Computed values

HSE06 predicts that RbBC7 (Ama2) has a theoretical least direct gap of 0.66 eV.
r2SCANh gives ScBe4C2N (R3m, #160) a theoretical least direct gap of 2.69 eV, a density of 3.12 g/cm³ and an energy above competing phases of 56 meV/atom.
r2SCAN+rVV10 predicts that Mg2WSe4 (Pmc21, #26) has a theoretical least direct gap of 1.43 eV.
HSE06 predicts that MnHfF6 (Fm-3m, #225) has a theoretical least direct gap of 6.16 eV.
HSE06 gives RuTaO5 (Pbam, #55) a theoretical least direct gap of 1.55 eV.
r2SCAN+rVV10 gives Te2S3 (P3221) a theoretical least direct gap of 1.47 eV.
HSE06 predicts that BeWN2 (R3m, #160) has a theoretical least direct gap of 2.04 eV.
HSE06 predicts that CsCuS (Cmcm) has a theoretical least direct gap of 2.62 eV.
HSE06 predicts that NaGaH4 (I41/a) has a theoretical least direct gap of 5.18 eV.
r2SCAN+U gives Ni2NbO5 (Pbca, #61) a theoretical least direct gap of 0.75 eV.
HSE06 predicts that FeGa3O6 (R3m, #160) has a theoretical least direct gap of 3.04 eV. As measured, Ga1.5Fe0.5O3 (alloy, C2/m) has a smallest direct gap of 3.68 eV (film, doped, optical transmission).
HSE06 predicts that SrLaFeRuO6 (P21, #4) has a theoretical least direct gap of 1.28 eV.
r2SCAN predicts that PdRuMoO6 (C2/c, #15) has a theoretical least direct gap of 0.36 eV.
r2SCAN gives lead(II) fluoride (PbF2) (P41212, #92) a theoretical least direct gap of 4.85 eV. When PbF2 (CaF2 type, Fm-3m) is measured, the band gap is 5.0 eV (approximate).
HSE06 predicts that Ba2ZrTiO6 (Fm-3m) has a theoretical least direct gap of 3.87 eV and a theoretical band gap with spin-orbit coupling of 3.85 eV. When Ba2ZrTiO6 (alloy, Pm-3m) is measured, the band gap is 3.3 eV (diffuse reflectance).
HSE06 gives YMn3O5 (R3m, #160) a theoretical least direct gap of 1.88 eV.
HSE06+D3 gives Ag2ZnCoS3 (Cc, #9) a theoretical least direct gap of 2.19 eV and a density of 5.38 g/cm³.
HSE06 gives NaFeS2 (I-42d, #122) a theoretical least direct gap of 2.77 eV.
r2SCANh gives NdSc(BH4)6 (Fm-3) (remark: 4f levels left out) a theoretical least direct gap of 5.17 eV.
r2SCAN+rVV10 predicts that AuSbSe2 (C2/c, #15) has a theoretical least direct gap of 0.68 eV.
r2SCAN predicts that Ba2SnGeO6 (R-3m, #166) has a theoretical least direct gap of 1.76 eV.
r2SCAN+rVV10 gives TiTeF8 (Pnma) a theoretical least direct gap of 4.74 eV.
r2SCAN predicts that BaInNb2N5 (Pna21, #33) has a theoretical least direct gap of 2.26 eV.
HSE06 gives beta-silver bismuth selenide a theoretical least direct gap of 1.37 eV.